First-principles data

compound & space group & system & functional & result & lab value \\
\hline
Li5InO4 & Pbca & - & DFT-HSE06 & average volume per atom 10.2 Å^3/atom & - \\
trigonal Ca2 Li2 Sn2 Te5 & P$\bar{3}$m1, trigonal & - & a fit to the RPA's screening (on r2SCAN's bands) & inverse screening length 1.14 Å⁻¹ & - \\
orthorhombic Ir2 Ta1 & Pnma, orthorhombic & (210) surface plane & DFT-r2SCAN & E$_{vac}$ − E$_{F}$ 5.04 eV & - \\
orthorhombic Al2 Ga2 Mg1 Se6 Te2 Zn1 & Cmm2, orthorhombic & - & r2SCAN+rVV10 & D$_{calc}$ 4.65 g cm⁻³; energy above the lowest-energy combination of other phases 36 meV per atom; cohesive energy per atom 3.58 eV/atom & - \\
tetragonal Ac11 Cr4 N20 Th1 & P4, tetragonal & - & DFT-r2SCAN & E$_{f}$ -1.32 eV/atom & - \\
Hf4CuAu3 & Pmm2 & - & DFT-r2SCAN & B$_{0}$ 147 GPa & - \\
tetragonal Ba1 Hf1 N6 Sr4 Zn2 & P4/nmm, tetragonal & - & DFT-PBEsol & average volume per atom 18.6 Å^3/atom & - \\
sodalite-type SrB$_{3}$C$_{3}$ & - & (321) surface plane & DFT-r2SCAN & surface energy 0.75 J/m2 & - \\
LiSr4SbS3 & P63/mmc & (11-22) surface & r2SCAN+rVV10 & surface energy 0.90 J/m2 & - \\
rhombohedral As3 Ca1 La2 Pt3 & R$\bar{3}$c, rhombohedral & - & DFT-r2SCAN & average volume per atom 22.2 Å^3/atom & - \\
rhombohedral graphite (C) & R-3m & - & r2SCAN+D4 & average volume per atom 8.8 Å^3/atom & volume 8.74 Å³/atom (diffraction) \\
Ba4IrPb12 & Im-3m & - & DFT-r2SCAN & D$_{calc}$ 9.89 g cm⁻³; energy above the lowest-energy combination of other phases 63 meV per atom; cohesive energy per atom 3.29 eV/atom; N(E$_{F}$) 0.51 per eV per atom & - \\